Computed values

| formula | space group | case | method | remark | result | measured |
|---|---|---|---|---|---|---|
| CoPtCu | Imm2 | - | LDA | - | heat of formation 0.00 eV per atom | - |
| SrGaInS4 | P4/nbm | - | r²SCAN | - | volume per atom 24.9 Å³/atom | - |
| Cu3Au-type MnZn3 | - | - | LDA | not the ground state; doubtful | volume per atom 12.2 Å³/atom | volume = 14.38 Å³/atom (diffraction) |
| MgCd4Se4S | P1 | - | GW (G₀W₀@PBEsol) | - | calculated Eg 1.73 eV | - |
| TmBi2O4Br | P4/mmm | - | r²SCAN | - | volume per atom 17.2 Å³/atom | volume = 16.95 Å³/atom (diffraction) |
| rubidium niobate | P4mm | on the lattice of KNbO3 | r²SCAN | - | average nearest-neighbor distance 2.096 Å; mean bond length between the Rb site and its 12 nearest neighbours 2.844 Å | - |
| SnHgS2 | P-3m1 | - | PET-MAD-S 1.6 (machine-learned potential) | - | volume per atom 27.0 Å³/atom | - |
| CrAsS4 | C2/m | - | r²SCAN | - | average DOS within approximately ±0.2 eV of the Fermi level 0.374 states/eV per atom; spin polarization ratio near the Fermi energy 57.37 %; largest single-site spin moment (m_max) 2.647 μ_B | - |
| Rb2NaAuO | P4/mmm | - | PBEsol | - | volume per atom 27.9 Å³/atom | - |
| AlB2As3 | I-4m2 | at 7.5 GPa | PET-OMat-S (machine-learned potential) | - | volume per atom 15.8 Å³/atom | - |
| HfTiCu | P4/nmm | - | MACE-MPA-0 (machine-learned potential) | - | minimum optical phonon frequency ω_min at the Γ point (imaginary modes negative) 76.58 1/cm | - |
| lutetium oxyselenide | P-3m1 | - | r²SCAN | - | lattice parameter along the a axis 3.742 Å; cell length c 6.681 Å; density 9.449 g/cm^3; average nearest-neighbor distance 2.366 Å; mean interatomic distance between lutetium and its 4 nearest neighbouring atoms 2.231 Å | a = 3.741 Å (single crystal, 100 K, single-crystal X-ray diffraction) |
| CsTiO6Cl | P312 | -2.4% biaxial strain in the (0001) plane | PBEsol | - | minimum optical phonon frequency ω_min at the Γ point (imaginary modes negative) -65.57 1/cm; mean electronic dielectric constant ε∞ 3.945; orientationally averaged refractive index in the long-wavelength limit 1.986; birefringence (ne − no) -0.429 | - |
| InGa2B2P5 | R3m | - | r²SCAN | - | orientationally averaged effective hole mass (harmonic average) 0.328 m₀ | - |
| Ag2AuIn | P4/mmm | - | r²SCAN | - | bulk modulus B0 101 GPa | - |
| AlCo3Ge2 | P6/mmm | - | r²SCAN | - | density 7.162 g/cm^3; average nearest-neighbor distance 2.394 Å; lattice parameter along the a axis 4.965 Å; cell length c 3.791 Å; mean bond length between the Al site and its 6 nearest neighbours 2.482 Å | - |